## Ag7Mg7Fe3AlO3F27 in P3, No. 143
r²SCAN results
volume: 12.0 Å³/atom

## Ca2NiCoN2 (calcium nickel cobalt nitride) in P42/mnm, No. 136
PBEsol results
volume: 14.3 Å³/atom

## Nb-Mo-Sn compound NbMoSn2 in Pmm2, No. 25
r²SCAN results
volume: 20.9 Å³/atom

## K3SmSb2 in Ibam
HSEsol results
volume: 41.8 Å³/atom

## ZnNiRhO4 (zinc nickel rhodium oxide) in Imma, No. 74
r2SCAN+U results
volume: 10.6 Å³/atom

## Zn2HfGeW2O12 in Pnc2, No. 30
r2SCANh results
volume: 10.8 Å³/atom

## Ti3NbAs5 in C2/m
r2SCAN+rVV10 results
volume: 18.1 Å³/atom

## CuHf2O5 (copper hafnium oxide) in P212121, No. 19
r²SCAN results
volume: 12.1 Å³/atom

## LaCr3As3 in P21/m
r2SCAN+rVV10 results
volume: 19.0 Å³/atom

## ScS2 (scandium sulfide) in P2, No. 3
r2SCAN+rVV10 results
volume: 21.9 Å³/atom

## MnRu2O6 (manganese ruthenium oxide) in P-31m, No. 162
r2SCAN+U results
volume: 10.8 Å³/atom

## AlCO4 in P-1, No. 2
r2SCAN+rVV10 results
volume: 11.4 Å³/atom

## BiV3O6 (bismuth vanadium oxide) in C2/m, No. 12
r2SCAN+U+rVV10 results
volume: 12.5 Å³/atom

## HP3-SiS2
r2SCAN+rVV10 results
volume: 21.7 Å³/atom
experiment: volume 21.34 Å³/atom (diffraction)

## Ca5MgFe4(CO2)2(CO3)12 in P-1
r2SCAN+U results
volume: 11.8 Å³/atom

## YMg3N3 (yttrium magnesium nitride) in Pnma, No. 62
r²SCAN results
volume: 13.4 Å³/atom

## NiHfSe4 (nickel hafnium selenide) in P2/m, No. 10
r2SCAN+rVV10 results
volume: 21.6 Å³/atom

## Ag3Cl2F in I4/mmm, No. 139
r²SCAN results
volume: 19.3 Å³/atom

## YAu3S3 in Im-3
r2SCAN+rVV10 results
volume: 23.2 Å³/atom

## YPtTiTe5 (yttrium platinum titanium telluride) in P3, No. 143
r2SCAN+rVV10 results
volume: 28.5 Å³/atom

## K3DyF6 (potassium dysprosium fluoride) in P63/mmc, No. 194
r²SCAN results
volume: 21.6 Å³/atom

## Cu3ScO6 (copper scandium oxide) in P-3m1, No. 164
r²SCAN results
volume: 10.9 Å³/atom

## Th-Zr-Ni compound ThZr5Ni2 in P21/m, No. 11
r²SCAN results
volume: 20.9 Å³/atom

## W2CrCu3 in P63/mmc
r²SCAN results
volume: 12.9 Å³/atom

## Ag3Fe3Ga2O3F12 in R32, No. 155
r²SCAN results
volume: 13.4 Å³/atom

## InNbRuS5 (indium niobium ruthenium sulfide) in P1, No. 1
r2SCAN+rVV10 results
volume: 19.7 Å³/atom

## rutile TiO2 in P42/mnm
r2SCAN+U results
volume: 10.4 Å³/atom
experiment: volume 10.39 Å³/atom (diffraction)

## K4FeTe3 in P21/m
r2SCAN+rVV10 results
volume: 39.8 Å³/atom

## GaC3N5 in Pm, No. 6
r2SCAN+rVV10 results
volume: 13.8 Å³/atom

## Cr2Ru2O11 (chromium ruthenium oxide) in Pmmn, No. 59
r2SCAN+U+rVV10 results
volume: 12.9 Å³/atom

## Mg-Zr-Au compound Mg2ZrAu in R-3, No. 148
r²SCAN results
volume: 20.6 Å³/atom

## FeO3 (iron oxide) in Im-3, No. 204
r²SCAN results
volume: 9.8 Å³/atom